First-principles data

Crystal	Symmetry	Case	observed	Method	Remark	Result
trigonal NbW<sub>2</sub>CN<sub>2</sub>	P3m1	-	-	PET-OMat-S (machine-learned potential)	-	C<sub>44</sub> 163.8 GPa; ν (Hill average) 0.258; longitudinal wave speed c<sub>L</sub> in a polycrystal 6.830 km/s; transverse elastic wave velocity in the polycrystal 3.904 km/s; θ<sub>D</sub> from the mean sound velocity 585.4 K
tetragonal AlGaP<sub>2</sub>	P4/mmm	-	-	SevenNet-l3i5 (machine-learned potential)	-	C<sub>44</sub> 31.91 GPa; ν (Hill average) 0.297; longitudinal wave speed c<sub>L</sub> in a polycrystal 6.143 km/s; transverse elastic wave velocity in the polycrystal 3.302 km/s; θ<sub>D</sub> from the mean sound velocity 432.5 K
trigonal MnFe<sub>2</sub>CuGe<sub>2</sub>	P3m1	-	-	MACE-MPA-0 (machine-learned potential)	-	C<sub>44</sub> 31.28 GPa
tetragonal rutile SnO<sub>2</sub>	-	at 5 gigapascals	SnO2 (cassiterite (rutile structure), P42/mnm) at ambient pressure: C44 103.1 GPa (298 K)	rigid-ion Morse (force field)	-	C<sub>44</sub> 130.6 GPa
cubic perovskite CsPbCl<sub>3</sub>	-	-	C44 5.04 GPa (by ultrasound), Poisson's ratio 0.373 (cubic perovskite, single crystal, 323 K, isotropic Hill average from single-crystal elastic constants, ultrasonic pulse), longitudinal speed of sound 2.594 km/s (cubic perovskite, single crystal, 323 K, isotropic Hill average from single-crystal elastic constants, ultrasonic pulse), transverse speed of sound 1.166 km/s (cubic perovskite, 323 K, isotropic Hill average from single-crystal constants, pulse ultrasonic elastic constants), Debye temperature 119 K (cubic perovskite, single crystal, 323 K, from elastic constants, isotropic Hill average from single-crystal elastic constants, ultrasonic pulse)	r2SCAN+D3(BJ)	-	C<sub>44</sub> 5.41 GPa; ν (Hill average) 0.317; longitudinal wave speed c<sub>L</sub> in a polycrystal 3.138 km/s; transverse elastic wave velocity in the polycrystal 1.624 km/s; θ<sub>D</sub> from the mean sound velocity 164.4 K
HfTaC	P3m1	-	-	SevenNet-l3i5 (machine-learned potential)	doubtful: the cell is unstable against strain in DFT	C<sub>44</sub> 65.55 GPa; ν (Hill average) 0.324; longitudinal wave speed c<sub>L</sub> in a polycrystal 4.732 km/s; transverse elastic wave velocity in the polycrystal 2.416 km/s; θ<sub>D</sub> from the mean sound velocity 325.6 K
tetragonal GeMgSeTe	P4/mmm	-	-	PET-OMAD-S (machine-learned potential)	-	C<sub>44</sub> 24.82 GPa; ν (Hill average) 0.251; longitudinal wave speed c<sub>L</sub> in a polycrystal 4.380 km/s; transverse elastic wave velocity in the polycrystal 2.527 km/s; θ<sub>D</sub> from the mean sound velocity 292.4 K
Al2PAs	R3m	-	-	GFN1-xTB (tight binding)	-	C<sub>44</sub> 29.40 GPa; ν (Hill average) 0.290; Vickers hardness (empirical model) 5.069 GPa; longitudinal wave speed c<sub>L</sub> in a polycrystal 6.056 km/s; transverse elastic wave velocity in the polycrystal 3.294 km/s; θ<sub>D</sub> from the mean sound velocity 393.8 K
cubic TiZn<sub>3</sub>	Pm-3m	same cell size and shape as VZn<sub>3</sub>	-	WC	-	C<sub>44</sub> 117.8 GPa; ν (Hill average) 0.318; longitudinal wave speed c<sub>L</sub> in a polycrystal 5.809 km/s; transverse elastic wave velocity in the polycrystal 3.002 km/s; θ<sub>D</sub> from the mean sound velocity 422.0 K
tetragonal Ag<sub>2</sub>Cu<sub>2</sub>SeTe	P4mm	-	-	PET-OMAD-S (machine-learned potential)	-	C<sub>44</sub> 0.67 GPa; ν (Hill average) 0.455; longitudinal wave speed c<sub>L</sub> in a polycrystal 3.147 km/s; transverse elastic wave velocity in the polycrystal 0.901 km/s; θ<sub>D</sub> from the mean sound velocity 116.5 K
trigonal HgZn<sub>3</sub>S<sub>2</sub>Se<sub>2</sub>	P3m1	-	-	PBE	-	C<sub>44</sub> 20.23 GPa
TaMnB4	R3m	-	-	MACE-MPA-0 (machine-learned potential)	-	C<sub>44</sub> 190.9 GPa